Calculated properties

PbB2Se4 (space group I422, #97) by GW (G0W0 from r2SCAN) → calculated smallest direct gap 2.344 eV
Fr2Tl3I5(010) surface (space group C2/m, #12), 10.1 Å film by GGA-PBEsol → calculated smallest direct gap 2.878 eV
ZnIn4P4S(11-20) surface (space group R3m, #160), 6.2 Å film by HSE → calculated smallest direct gap 1.406 eV
Ac2S2Te (space group P-3m1, #164) by r2SCAN+D4 → calculated smallest direct gap 2.958 eV
Pb2Sn2S3Se (space group P4mm), (110) surface, 5.9 Å film by HSE → calculated smallest direct gap 2.094 eV
Cs2TeCl4Br2(100) surface (space group I4/mmm, #139), 7.5 Å film by HISS → calculated smallest direct gap 3.829 eV
SnTaNbO6 (space group Cm, #8) by HSEsol → calculated smallest direct gap 3.824 eV
YCuOSe (space group P4/nmm), (100) surface, 7.7 Å film by r²SCAN → calculated smallest direct gap 1.407 eV; vs experiment: bulk YCuOSe (P4/nmm): optical gap = 2.58 eV (polycrystal, bulk sample)
Hf2Zr3Se10 (space group C2/m, #12), sheet, 2 layers by r2SCAN+D3(BJ) → calculated smallest direct gap 0.824 eV
CaPSe3(100) surface (space group P21/c, #14), 11.3 Å film by GGA-PBEsol → calculated smallest direct gap 2.013 eV
BaCaSn(001) surface (space group Pnma, #62), 19.1 Å film by HSE03 → calculated smallest direct gap 0.608 eV
LiAuC2 (space group P-6m2, #187) by HSE → calculated smallest direct gap 2.631 eV
Ag2GeTe3 (space group Cc, #9) by HSE → calculated smallest direct gap 0.420 eV
silver gallium telluride (AgGaTe2) (space group P21/c, #14), (010) surface plane, 12.2 Å film by HSE → calculated smallest direct gap 1.891 eV; vs experiment: bulk AgGaTe2 (I-42d): band gap = 1.32 eV
In5PAsSb3 (space group Imm2), (010) surface, 8.9 Å film by optPBE-vdW → calculated smallest direct gap 0.508 eV
sodium chromate (Na2CrO4) (space group I-42m, #121), (100) surface plane, 8.3 Å film by r²SCAN → calculated smallest direct gap 2.965 eV